[GGA-PBEsol] ordered Al₀.₂₅Ga₀.₇₅P (P3m1): volume = 20.2 Å³ per atom
[AM05] Ru₂RhAl₃ (P4/mmm): volume = 13.2 Å³ per atom
[GGA-PBEsol] SrLaAgSn (F4̄3m): volume = 29.0 Å³ per atom
[GGA-PBEsol] Na₃AgBr₃I (Cm): volume = 34.9 Å³ per atom
[PET-OMat-S (machine-learned potential)] Ti₆Cu₂RuZn₃ (Cmmm): volume = 15.1 Å³ per atom
[CAM-B3LYP] Na₃AlGa₂O₆ (C2/m): volume = 9.9 Å³ per atom
[DFT-LDA] GaAl2BN4 (Pm): volume = 9.2 Å³ per atom
[HSE] Ba₂AgCuSb₂ (P6̄m2): volume = 30.8 Å³ per atom
[GGA-PBEsol] LaAu₂Zn₂ (I4/mmm), uniaxially strained by +1% along [001]: volume = 20.3 Å³ per atom
[r²SCAN] Hf3WAl2 (P-3m1): volume = 18.5 Å³ per atom
[HSE] Y₂CrN (R3̄m): volume = 20.8 Å³ per atom
[HSE06+D3(BJ)] TiF (R-3m), at 6 GPa: volume = 11.7 Å³ per atom
[SevenNet-0 (machine-learned potential)] BaGe₂Sn₃ (P6/mmm): volume = 29.0 Å³ per atom
[PET-OMat-S (machine-learned potential)] RuNi₂Al₃ (P4/mmm): volume = 12.6 Å³ per atom
[BEEF-vdW] YScCTe (P3̄m1): volume = 20.5 Å³ per atom
[HSE] LaZnGe (P4/nmm): volume = 24.4 Å³ per atom
[HSE12s+SOC] ZrNiAuAl (P3̄m1): volume = 16.3 Å³ per atom
[r2SCAN+D3(BJ)] alpha-quartz GeO2 (P3121), +3% biaxial strain in the (0001) plane: volume = 13.9 Å³ per atom; vs lab value: unstrained GeO2 (P3221): volume 13.53 Å³/atom (diffraction)
[GGA-PBEsol] Y₂O₃ (Pbcn), pressure: 15 GPa: volume = 12.8 Å³ per atom; vs lab value: Y2O3 (Ia-3) at ambient pressure: volume 15.07 Å³/atom (298 K, diffraction)
[r2SCAN+rVV10+SOC] Sn₃TeSe₅ (R3), under biaxial strain of +0.75% in the (0001) plane: volume = 27.7 Å³ per atom
[SG4] LaNiCuGa (R3m): volume = 18.4 Å³ per atom
[GGA-PBEsol] B₂PSb (R3m): volume = 14.6 Å³ per atom
[GFN1-xTB (tight binding)] Al2Ga2NAs3 (Pmm2): volume = 19.6 Å³ per atom
[r2SCANh] CoPt₃O₆ (Cmmm) (remark: not the ground state): volume = 11.0 Å³ per atom